Simulation summary

We ran r²SCAN+rVV10 on KTbTeSe (space group R3m, no. 160) and found that its V/N is 31.7 Å^3/atom.
In the lab, C3H7N4Cl (C2/c) shows a volume of 9.80 Å³/atom (233 K, diffraction). When C3H7N4Cl (space group C2/c, no. 15) is calculated with r²SCAN+rVV10, the V/N is 9.3 Å^3/atom.